[MACE-MPA-0 (machine-learned potential)] NaCdSb (Pnma), (010) surface plane, 4.7 Å film: surface energy σ = 0.41 J/m^2
[PW91] Sc5AlN6 (C2/m): computed HOMO-LUMO energy gap ΔEHL = 0.117 eV
[r2SCAN meta-GGA] HfZrBr2Cl6 (P1) (remark: doubtful: it includes the strain energy of another functional's geometry): alloy formation enthalpy from the P2 parent compounds HfZrCl8 and HfZrBr8 = 1.032 meV per atom
[DFT (PBE)] CdSn2Te3 (P-3m1), (10-10) surface plane, 3.9 Å film: surface energy σ = 0.29 J/m^2
[mBJ] Al2GaB3N6 (Cm): computed band gap = 4.43 eV
[DFT (PBEsol)] ScInAlN3 (Imm2), (010) surface plane, 8.9 Å film: CBM depth below vacuum = 2.79 eV
[PET-OMat-S (machine-learned potential)] Bi3SbS3Te3 (Cm): wavenumber of the lowest-lying optical phonon at the Brillouin zone centre (negative if imaginary) = 30.79 cm⁻¹
[DFT (PBE)] D019 MgCd3 (P63/mmc), (0001) surface, 7.6 Å film (remark: doubtful): DOS within ~0.2 eV of EF = 0.384 states/eV per atom
[DFT (PBE)] InGaPAs (P3m1), (11-20) surface, 4.1 Å film: ionization energy = 5.53 eV
[DFT (PBEsol)] Cu2O (Pn-3m), (111) surface plane, 12.2 Å film: ⟨dNN⟩ = 1.825 Å, separation of the film's two opposite outermost atomic planes = 11.04 Å, min. internuclear distance = 1.805 Å
[HSE03] MgGeN2 (R-3m), (10-10) surface plane, 5.1 Å film (remark: doubtful: the step to a band edge, which was taken from another method's bands, may not hold here): computed band gap = 0.00 eV [expt.: MgGeN2 (Pna21): band gap 4.28 eV (film, optical transmittance)]
[DFT (PBEsol)] Cd2SeTe (P3m1), (11-20) surface, 8.8 Å film: computed lowest direct bandgap = 1.604 eV
[DFT (PBEsol)] Ga2AlN2As (P3m1), O substituting for N (next to 1 Al and 3 Ga), 12.5% O: cell parameter a = 3.403 Å, cell parameter along the c axis = 8.631 Å, mean distance between the dopant and its 4 nearest neighbours = 2.078 Å, ΔV_atom/V_atom = 2.056 %
[HSE06@PBE] WMo3S6Se2 (P-6m2): computed max. energy gap near EF = 1.257 eV, computed HOMO-LUMO energy gap ΔEHL = 1.257 eV
[PBE+D3(BJ)] W2S3Se (Cm), isolated sheet, 1 layer: cleaving energy = 0.56 J/m^2
[r2SCAN+D3(BJ)] Hg2SeTe (Pmc21), (010) surface plane, 7.7 Å film: ionization energy = 5.08 eV